Simulation summary

* plumbous oxide (PbO) (No. 63): HSE06+D3 V/N 22 Å³/atom [lab value: PbO (P4/nmm): volume 19.65 Å³/atom (30 K, diffraction)]
* NaBeAs (No. 194): HSE calculated energy band gap 2.0 eV
* AgAu2 (Immm), dilute Po solute: r²SCAN heat of solution of polonium on the gold sublattice 1.02 eV, solution energy of Po on the Au site at saturation 1.05 eV, relaxation volume of Po on the Au site 13.8 Å³, solute–vacancy binding energy of Po substituting for Au 0.35 eV
* W7Tc5Zn2Si22 (P4/mmm): r²SCAN compression modulus 228 GPa
* SrLaAlGeO6 (P42/mmc): r²SCAN V/N 11 Å³/atom
* pyrochlore Pb2Pr2O7: r²SCAN (remark: 4f moments left out) net spin moment 0.0 μB per atom
* Pd4B (C2/c): r²SCAN crystallographic density D_x 10.66 g cm⁻³, energy above the convex hull of competing phases -4 meV per atom, cohesive energy 4.76 eV/atom, Fermi-level density of states 0.28 per eV per atom
* Zr4MoGe3 (No. 140): DFT-LDA E_f -0.8 eV/atom
* diyttrium triselenide (Y2Se3) (No. 166): r2SCAN+rVV10 net spin moment 0.0 μB per atom
* Ti2ON (No. 194): r²SCAN modulus of rigidity 142 GPa, elastic modulus 360 GPa
* PbGe6O14 (C2/m): HSE calculated energy band gap 2.7 eV
* LaGdSiO5 (P21/c): HSE calculated energy band gap 6.3 eV